crystal & space group & system & theory & remark & result & lab value \\
\hline
PbN3Cl & P21/m & - & r2SCAN & - & calculated smallest direct gap 3.283 eV & - \\
RaAl$_2$Br$_6$ & R3, rhombohedral & - & r²SCAN+D3(BJ) & - & volume 36.9 Å³ per atom & - \\
NaGaS2 & P-3m1 & - & PBEsol & - & bulk modulus 60 GPa & - \\
HfTaNbSi6 & P2 & - & WC & - & density of states within about 0.2 eV of the Fermi level 0.224 states/eV per atom & - \\
Tl3FBr2 & Immm & - & r2SCAN & - & lowest optical phonon at the zone centre (negative if imaginary) -108.4 cm⁻¹; mean electronic relative permittivity 4.670; long-wavelength refractive index (mean over directions) 2.161 & - \\
Sc$_3$CuGaAl$_2$Ge$_2$ & Amm2, orthorhombic & - & PET-OMat-S (machine-learned potential) & - & volume 17.4 Å³ per atom & - \\
RbKScF$_5$ & Pmmm, orthorhombic & - & r2SCAN & doubtful & hole mass (harmonic mean over directions) 4.657 m_e & - \\
TiIr$_2$Al & Fm-3m, cubic & - & SOGGA & without LO-TO splitting & highest zone-center phonon 323 cm⁻¹ & - \\
MgCd$_2$InPd$_6$Si$_2$ & R3m, rhombohedral & - & HSE06 & - & formation energy -0.66 eV per atom & - \\
AgAlSnS$_4$ & I-4, tetragonal & - & PBEsol+D3(BJ) & - & volume 22.0 Å³ per atom & - \\
In2Ga2NSb3 & P3m1 & on the lattice of In2Al2NSb3 & HSE06 & - & calculated band gap 0.00 eV & - \\
BaNb2O6 & C2/m & - & vdW-DF-C09 & - & calculated band gap 3.26 eV & BaNb2O6 (C2221): band gap 3.84 eV (powder, diffuse reflectance) \\
Ge$_2$Sb$_2$S$_2$Te$_3$ & R3m, rhombohedral & - & rev-vdW-DF2 & - & elastic constant C13 22.06 GPa; elastic constant C33 38.14 GPa; elastic constant C44 17.29 GPa; Poisson's ratio (Hill average) 0.292 & - \\
ordered MoSi$_{0.5}$Ge$_{1.5}$ & Cm, monoclinic & - & r2SCAN & doubtful & electron-phonon coupling constant λ 0.094; electrons' mean free path at 300 K 28.73 nm & - \\
CuSnF6 & P-1 & -4.5% uniaxial strain along [010], other dimensions held & r2SCAN & - & lowest optical phonon at the zone centre (negative if imaginary) 119.2 cm⁻¹ & - \\
Ag$_4$Al & Immm, orthorhombic & constrained to the Mg$_4$Al lattice & SevenNet-l3i5 (machine-learned potential) & - & lowest optical phonon at the zone centre (negative if imaginary) -33.73 cm⁻¹ & - \\